DFT results

Q: What does PBEsol give for a (001)-oriented surface of oP10-chromium tetraboride (5.7 Å film)?
A: The theoretical bandgap is 0.00 eV.

Q: What does r²SCAN+rVV10 give for Zr substituting for Cu in BaCu2O2 (space group I41/amd) (1 in 12)?
A: The total spin moment m<sub>s</sub> of the cell is 1 μ_B and the largest local spin magnetic moment μ<sub>spin</sub> is 0.182 μ_B.

Q: What does r²SCAN+rVV10 give for a (100)-oriented surface of PbClI (space group No. 129) (14.2 Å film)?
A: The IP is 6.60 eV.

Task: estimate the mBEEF result for a 2D form of VPt<sub>3</sub>S<sub>2</sub>Se<sub>6</sub>.
Answer: electron affinity (EA) 5.20 eV

Q: What does PBEsol give for Sb-site Sn (SnSb) (next to 4 In) in In<sub>3</sub>Ga<sub>3</sub>As<sub>4</sub>Sb<sub>2</sub> (space group No. 25) (1 in 4) (remark: doubtful)?
A: The substitution energy E<sub>sub</sub> is 0.44 eV.

Q: What does r²SCAN+rVV10 give for the (10-10) surface of TaWCo4 (space group P63mc) (8.1 Å film)?
A: The E<sub>surf</sub> is 3.53 J/m2.

Q: What does PBEsol give for a (001)-oriented surface of cobalt phosphoselenide (space group No. 198) (11.0 Å film)?
A: The IP is 4.97 eV.

Q: What does PET-OMat-S (machine-learned potential) give for ordered FeCoSi<sub>0.75</sub>Ge<sub>0.25</sub> (space group No. 6)?
A: The ΔE<sub>f</sub> is -0.33 eV per atom.

Q: What does PBEsol give for a neutral Bi vacancy in a sheet of CaBi2S4 (28-atom cell)?
A: The total spin moment m<sub>s</sub> of the cell is 1 μ_B and the largest local spin magnetic moment μ<sub>spin</sub> is 0.317 μ_B.

Q: What does r2SCAN give for Rb2CuCl2Br2 (space group Cmce)?
A: The cell parameter a is 16.41 angstrom, the b is 7.223 angstrom, the length of lattice vector c is 7.221 angstrom, the density is 3.611 g/cm^3, the average nearest-neighbour interatomic distance is 2.656 angstrom and the shortest interatomic distance d<sub>min</sub> is 2.258 angstrom.
Measurements on Rb2CuCl2Br2 (Cmce) find a = 16.256, b = 7.254, c = 7.261 Å (295 K, neutron powder diffraction, on the paper's own axes).

Task: estimate the HSE06 result for neutral Ge on the Nb site (GeNb) (6-fold site) in Nb<sub>3</sub>Ge<sub>2</sub> (niobium germanide) (space group No. 127) (30-atom cell, Ge-rich) (remark: doubtful: it includes the strain energy of another functional's geometry).
Answer: formation enthalpy 1.92 eV

Task: estimate the WC result for CaFeNiAs<sub>2</sub> (calcium iron nickel arsenide) (space group No. 119) (remark: not the ground state).
Answer: magnetic moment 0.42 Bohr magnetons per atom
When CaFeNiAs2 (alloy, I4/mmm) is measured, the saturation moment per atom is 0.04 μB (1.8 K, SQUID magnetization isotherm).

Q: What does r²SCAN+SOC give for a (110)-oriented surface of PdAl<sub>4</sub>Si (palladium aluminum silicide) (space group No. 141) (8.4 Å film)?
A: The workfunction is 4.49 eV.

Q: What does LDA give for Te<sub>6</sub>As<sub>7</sub>P (space group No. 6) (remark: doubtful: it includes the strain energy of another functional's geometry)?
A: The ΔE<sub>mix</sub> vs. R-3m Te<sub>3</sub>As<sub>4</sub> and R-3m Te<sub>3</sub>P<sub>4</sub> is 3.803 meV atom⁻¹.

Q: What does PBEsol give for a (101)-oriented surface of HfCuGe<sub>2</sub> (hafnium copper germanide) (space group No. 129) (3.5 Å film)?
A: The E<sub>surf</sub> is 1.62 J/m2.

Task: estimate the PBEsol result for Ta-site Sn (SnTa) in trirutile-type nickel tantalate (1 in 8) (remark: doubtful: the moment doesn't fit the electron count, so bands are partly filled on this k-mesh).
Answer: total spin moment m<sub>s</sub> of the cell 7.22 μ_B and largest local spin magnetic moment μ<sub>spin</sub> 1.565 μ_B